First-principles data

NaSn3 intermetallic (Pm-3m) by DFT (LDA) => volume 25 Å³ per atom
Ta2O5 (Pmm2), +3.6% biaxial strain in the (001) plane by PET-OMat-S+D3(BJ) (machine-learned potential) => volume 13 Å³ per atom [measured: unstrained Ta2O5 (Pmmm): volume = 12.73 Å³/atom (diffraction)]
cubic K3Sb, P = 1 GPa by DFT (LDA) => volume 33 Å³ per atom [measured: K3Sb (Fm-3m) at ambient pressure: volume = 38.29 Å³/atom (diffraction)]
ordered Hf0.5Zr0.5Se2 (C2/m), (100) in-plane biaxial strain of +1.5% by PBE+D3(BJ) => volume 25 Å³ per atom
WMn3Co4P4 (tungsten manganese cobalt phosphide) (Pm), (100) in-plane biaxial strain of +2.25% by DFT-PBE => volume 12 Å³ per atom
VSnSe4 (P-3m1), spins alternating (0001) planes by PBE+D3(BJ) => volume 22 Å³ per atom
La2ScFeO6 (R-3), at 20 GPa by PET-OMat-S (machine-learned potential) => volume 11 Å³ per atom
TiSi (titanium silicide) (Cmmm), -2% uniaxial deformation along [001] by DFT (LDA) => volume 14 Å³ per atom
HfV3Si8 (Amm2) by DFT-PBE => volume 14 Å³ per atom
CuO (copper oxide) (P4_2/mmc) by DFT-PBE => volume 11 Å³ per atom [measured: CuO (C2/c): volume = 10.13 Å³/atom (diffraction)]
AlN (Pa-3) by DFT (LDA) => volume 10 Å³ per atom [measured: AlN (P63mc): volume = 10.43 Å³/atom (diffraction)]
ordered Ta0.5Nb0.5P (Pmm2), +1.6% uniaxial deformation along [010] by DFT-PBE => volume 16 Å³ per atom